DFT results

DFT (PBEsol) predicts that the (100) face of intermetallic SrMgAu$_5$ (space group I$\bar{4}$m2) (7.1 Å thick film) has a DOS within ~0.2 eV of E$_F$ of 0.333 states/eV per atom.

r²SCAN+rVV10 gives a nanosheet of CrSeBr (chromium selenide bromide) (space group P3m1) (number of layers: 2) a largest local magnetic moment (spin contribution) of 3.082 μB and a m$_L$ (most magnetic element) of 0.005 μB.

r2SCAN meta-GGA predicts that a substitutional Li impurity at the Au site (site 1 of 4) in intermetallic Au$_4$CuInSn$_6$ (space group R3) (on 1 of 8 sublattice sites) has a unit-cell parameter a of 7.639 Å, a c of 16.37 Å, an avg. dopant–NN distance (8 neighbors) of 2.815 Å and an atomic volume change ΔΩ/Ω$_0$ of -1.091 %.

r2SCAN meta-GGA predicts that TiS (titanium monosulfide) (space group I4$_1$md) has a V/N of 14.8 Å3/atom. As measured, TiS (R-3m) has a volume of 14.86 Å³/atom (diffraction).

DFT (PBEsol) gives the (100) face of intermetallic PtNi$_6$Zn$_2$ (space group C2/m) (3.8 Å thick film) a γ$_{surf}$ of 2.15 J m-2.

r2SCAN meta-GGA gives ordered ScIn$_{0.5}$Ga$_{0.5}$O$_3$ (space group R$\bar{3}$) an electron band mass of 0.46 m_0.

r²SCAN+D3(BJ) gives a sheet of HfPtS3Se (space group Pm) (1 layer) (remark: doubtful) a VBM depth below vacuum of 6.38 eV.

PET-OMAD-S+D3(BJ) (machine-learned potential) gives HfTiW2O8 (space group Cm) a V/N of 12.6 Å3/atom.

HSEsol gives the (010) surface of VInF3 (space group C2/m) (8.0 Å film) a theoretical band gap of 0.18 eV.

HSE06 hybrid DFT gives In4Ga2PAs5 (space group Pmm2) a theoretical max. energy gap near E$_F$ of 0.653 eV and a theoretical ε(lowest unoccupied) − ε(highest occupied) of 0.653 eV.

HSE06 hybrid DFT gives the (110) face of intermetallic Zr$_5$RhZn$_4$ (space group P4/mmm) (9.4 Å thick film) a theoretical band gap of 0.00 eV.

DFT (PBEsol) predicts that the yttrium nickel silicide Y$_2$NiSi$_2$ (space group C2/m) has a V/N of 18.4 Å3/atom.

DFT-LDA gives a neutral Ga self-interstitial in silver gallium bismuth sulfide Ag$_3$GaBi$_3$S$_8$ (space group R$\bar{3}$m) (supercell size: 30 atoms, reference: pure elements) (remark: doubtful: it includes the strain energy of another functional's geometry) a defect formation enthalpy ΔH$_f$ of -1.11 eV.

r2SCAN meta-GGA gives the (001) face of RuSeTe (space group P2$_1$3) (12.3 Å thick film) an electron affinity (EA) of 4.33 eV.

HSE06 hybrid DFT predicts that a substitutional Zr impurity at the La site in lanthanum cobalt carbide LaCoC (space group P4$_2$/mmc) (on 1 of 8 sublattice sites) (remark: doubtful: it includes the strain energy of another functional's geometry) has a substitutional energy of -0.17 eV.

DFT (PBEsol) gives a substitutional Ga impurity at the Sn site in strontium indium tin oxide SrIn$_2$SnO$_6$ (space group R3) (on 1 of 4 sublattice sites) a substitutional energy of 1.94 eV.

DFT (PBEsol) gives Ru substituting for Fe (site 2 of 3) in Fe4Co3NiB4 (space group Amm2) (1 in 12) a unit-cell parameter a of 7.009 Å, a b of 4.174 Å, a c of 7.055 Å, an avg. dopant–NN distance (15 neighbors) of 2.483 Å and an atomic volume change ΔΩ/Ω$_0$ of 1.232 %.

r2SCAN meta-GGA gives a neutral Cu vacancy (next to 10 Au and 2 Cu) in Au13Cu3 (space group Amm2) (32-atom cell) a mean radial shift ⟨Δr⟩ of the defect's first neighbours (negative if inward) of -0.011 Å and a maximum host-atom displacement of 0.031 Å.

r²SCAN+SOC gives the (100) surface of Y2Pt6Si (space group C2/m) (9.3 Å film) (remark: doubtful: it includes the strain energy of another functional's geometry) a γ$_{surf}$ of 1.71 J m-2.

r2SCAN meta-GGA predicts that a substitutional Sb impurity at the Zn site in ordered Cd$_{0.75}$Zn$_{0.25}$O (space group Pmn2$_1$) (on 1 of 4 sublattice sites) (remark: doubtful: it includes the strain energy of another functional's geometry) has a substitutional energy of 1.36 eV.

r²SCAN+rVV10 gives a substitutional Al impurity at the Zn site (6-fold site) in intermetallic ZrNiZn$_3$ (space group P$\bar{1}$) (on 1 of 18 sublattice sites) a DOS within ~0.4 eV of E$_F$ of 0.506 states/eV per atom.

DFT-LDA predicts that In$_2$Ga$_4$P$_5$As (space group P3m1) has a G$_{VRH}$ of 44.84 GPa, a polycrystalline Young's modulus (Hill) of 113.1 GPa, an elastic modulus C$_{11}$ of 144.4 GPa and an elastic modulus C$_{12}$ of 48.03 GPa.

MS-PBEl gives a neutral Sr self-interstitial in ordered Ba$_{0.5}$Sr$_{0.125}$Ca$_{0.375}$ (space group P4/mmm) (supercell size: 32 atoms, reference: pure elements) (remark: doubtful: it includes the strain energy of another functional's geometry) a defect formation enthalpy ΔH$_f$ of 1.52 eV.

PET-OMAD-S (machine-learned potential) predicts that the (10$\bar{1}$0) face of intermetallic Ca$_2$RuGa$_3$ (space group P6$_3$/mmc) (14.2 Å thick film) has a γ$_{surf}$ of 0.76 J m-2.

DFT-LDA gives a neutral Sb vacancy in AgCu$_2$SbTe$_4$ (space group I$\bar{4}$2m) (supercell size: 40 atoms, reference: pure elements) (remark: doubtful: it includes the strain energy of another functional's geometry) a defect formation enthalpy ΔH$_f$ of 1.86 eV.

r2SCAN meta-GGA predicts that HfNb6Mo2 (space group C2/m) has a unit-cell parameter a of 10.51 Å, a b of 3.265 Å, a c of 9.972 Å, a density ρ of 9.607 g/cm3, a nearest-neighbor distance averaged over all atoms of 2.769 Å and a β (conventional cell) of 110.3 degrees.

r2SCAN meta-GGA gives intermetallic Sr$_2$Au$_2$Bi (space group Cmmm) a DOS within ~0.2 eV of E$_F$ of 0.258 states/eV per atom.

DFT (PBEsol) gives the (010) surface of Ca2ScOsO6 (space group P21/c) (5.6 Å film) (remark: not the ground state) a VBM depth below vacuum of 4.36 eV.

HSE06 hybrid DFT predicts that the (111) face of intermetallic EuPd$_3$ (space group Pm$\bar{3}$m) (7.1 Å thick film) has a spin polarisation in the vicinity of the Fermi level of -8.03 % and a largest local magnetic moment (spin contribution) of 6.942 μB.

OFR2 gives a substitutional Pb impurity at the Al site in GaAl$_2$BP$_4$ (space group Amm2) (on 1 of 8 sublattice sites) (remark: doubtful: it includes the strain energy of another functional's geometry) a substitutional energy of 2.74 eV.

DFT-LDA gives a (110) film of ScPt2In (about 7 Å thick, with Sn for the outermost In) (remark: doubtful) an E$_{vac}$ − E$_F$ of 4.32 eV.

PET-OMat-S (machine-learned potential) predicts that a substitutional Re impurity at the Mn site in intermetallic MnAu$_2$Al (space group P4/mmm) (on 1 of 8 sublattice sites) (remark: not the ground state) has a substitutional energy of 1.91 eV.